- brannerite-type MgV2O6: r2SCAN+U bulk modulus K 60 GPa
- Ti2GeC MAX phase: DFT (r2SCAN) bulk modulus K 166 GPa; vs experimental value: bulk modulus 211 GPa (MAX phase)
- triclinic CsIn2Te4 (P-1, no. 2): r2SCAN+rVV10 bulk modulus K 14 GPa
- monoclinic Mg2InIrTeO8 (C2, no. 5): DFT (r2SCAN) bulk modulus K 123 GPa
- cubic BaSnO3 (Pm-3m, no. 221): r2SCAN+rVV10 bulk modulus K 164 GPa; vs experimental value: bulk modulus 176 GPa (cubic perovskite, powder, 300 K, high-pressure synchrotron x-ray diffraction)
- CaV2O6·4H2O (P-1): DFT (r2SCAN) bulk modulus K 45 GPa
- monoclinic TiSi2O6 (C2, no. 5): DFT (r2SCAN) bulk modulus K 23 GPa
- monoclinic Cd6ZnSb2Te4 (C2/c, no. 15): r2SCAN+rVV10 bulk modulus K 43 GPa